{"compound": "BaSr2Ti3O9", "space_group": "P-3m1, #164", "method": "MACE-MPA-0 (machine-learned potential)", "V/N [Å³/atom]": 12.6}
{"compound": "SrBi3", "space_group": "Pm-3m", "method": "MACE-MPA-0 (machine-learned potential)", "V/N [Å³/atom]": 32.8}
{"compound": "TaNbN2", "space_group": "P-6m2", "system": "+3.6% uniaxial strain along [1-100]", "method": "WC", "V/N [Å³/atom]": 11.0}
{"compound": "beta-stannous selenide", "space_group": "Cmcm, #63", "measured": "SnSe (Fm-3m): volume 27.27 Å³/atom (diffraction)", "method": "rev-vdW-DF2", "V/N [Å³/atom]": 26.8}
{"compound": "L12 Fe3Ga", "measured": "volume 12.67 Å³/atom (diffraction)", "method": "GGA-PBE", "V/N [Å³/atom]": 12.2}
{"compound": "SnSi7C8", "space_group": "Cm", "system": "at 3 GPa", "method": "GGA-PBEsol", "V/N [Å³/atom]": 10.9}
{"compound": "fluorite-type silicon(IV) oxide", "measured": "SiO2 (P3221): volume 12.55 Å³/atom (diffraction)", "method": "DFT-LDA", "V/N [Å³/atom]": 7.8}
{"compound": "elemental phosphorus", "space_group": "Cmce, #64", "system": "at a pressure of 0.5 GPa", "measured": "P (Cmce) at ambient pressure: volume 19.03 Å³/atom (293 K, diffraction)", "method": "PBE+D3(BJ)", "V/N [Å³/atom]": 17.3}
{"compound": "Sr2HfRuO6", "space_group": "I4/m", "method": "GGA-PBEsol", "V/N [Å³/atom]": 12.7}
{"compound": "TiNiCu", "space_group": "I4mm, #107", "system": "uniaxially strained by -1% along [110]", "method": "DFT-LDA", "V/N [Å³/atom]": 12.0}
{"compound": "RbLaMn4As4", "space_group": "C2/m, #12", "method": "GGA-PBE", "V/N [Å³/atom]": 21.4}
{"compound": "WC-type NbN", "space_group": "P-6m2", "system": "-1.2% biaxial strain in the (10-10) plane", "measured": "unstrained NbN (P-6m2): volume 10.44 Å³/atom (diffraction)", "method": "DFT-LDA", "V/N [Å³/atom]": 10.3}
{"compound": "Ga3PAs2", "space_group": "Imm2, #44", "method": "GGA-PBEsol", "V/N [Å³/atom]": 21.8}
{"compound": "manganous bromide", "space_group": "P-3m1, #164", "method": "DFT-LDA", "remark": "not the ground state", "V/N [Å³/atom]": 24.6}
{"compound": "W2AlN3", "space_group": "Immm", "system": "at 8 GPa", "method": "GGA-PBEsol", "V/N [Å³/atom]": 9.2}
{"compound": "Co2Ni5Al7", "space_group": "P2/m, #10", "method": "MACE-MPA-0 (machine-learned potential)", "V/N [Å³/atom]": 11.9}
{"compound": "In5Sc3N8", "space_group": "P222, #16", "method": "GGA-PBEsol", "V/N [Å³/atom]": 15.0}
{"compound": "Hf2ZrTiO8", "space_group": "Cm, #8", "system": "uniaxially strained by +1.5% along [001]", "method": "PET-OMat-S (machine-learned potential)", "V/N [Å³/atom]": 13.7}
{"compound": "HfZr2TiO8", "space_group": "Cm, #8", "system": "uniaxially strained by +2.25% along [100]", "method": "PET-OMat-S+D3(BJ) (machine-learned potential)", "V/N [Å³/atom]": 13.6}
{"compound": "CuAu-type InGaAs2", "method": "MACE-MPA-0 (machine-learned potential)", "V/N [Å³/atom]": 26.8}
{"compound": "CoVO4", "space_group": "Cmmm", "method": "MACE-MPA-0 (machine-learned potential)", "V/N [Å³/atom]": 10.3}
{"compound": "HfTiSiGe", "space_group": "Pmm2", "system": "at 4 GPa", "method": "MACE-MPA-0 (machine-learned potential)", "remark": "doubtful", "V/N [Å³/atom]": 16.4}
{"compound": "NbW3Te8", "space_group": "P-6m2, #187", "method": "rev-vdW-DF2", "V/N [Å³/atom]": 25.8}
{"compound": "YAlSe3", "space_group": "R32, #155", "system": "(0001) in-plane biaxial strain of -3%", "method": "MACE-MPA-0 (machine-learned potential)", "V/N [Å³/atom]": 24.1}